| compound | symmetry | method | birefringence | refractive index n | experiment |
|---|---|---|---|---|---|
| ZnCu2GeTe2S2 | #5 | r²SCAN, of the electrons alone, at long wavelengths | 0.337 | 3.434 | - |
| GaMoO4 (gallium molybdenum oxide) | #109 | HSE06, on the structure from r²SCAN, of the electrons alone, at long wavelengths | 0.076 | 2.287 | - |
| CaB2O4-I | - | r²SCAN0, of the electrons alone, at long wavelengths | 0.116 | 1.605 | - |
| InVO4 (indium vanadium oxide) | #63 | r²SCANh, of the electrons alone, at long wavelengths | 0.057 | 1.920 | - |
| rhombohedral BiFeO3 | R3c | HSE06, on the structure from r²SCAN+U+rVV10, of the electrons alone, at long wavelengths | 0.127 | 2.536 | size of the birefringence = 0.34 (at 550 nm, optically negative, 297 K, retardation measured on an oblique cut); BiFeO3 (R3c): refractive index = 3.22 (at 600 nm, 298 K, polycrystalline film, graded-index model, spectroscopic ellipsometry) |
| NaNbO3 | R-3c | B3LYP, of the electrons alone, at long wavelengths | 0.019 | 2.254 | - |
| clinopyroxene FeCaSi2O6 | - | HSE06, on the structure from r²SCAN+U, of the electrons alone, at long wavelengths | 0.029 | 1.733 | size of the birefringence = 0.025 (hedenbergite, single crystal, at 589 nm, natural mineral, gamma minus alpha), refractive index = 1.758 (powder, white light) |
| CaSc2O4 | Pnma | r²SCAN, of the electrons alone, at long wavelengths | 0.074 | 2.053 | - |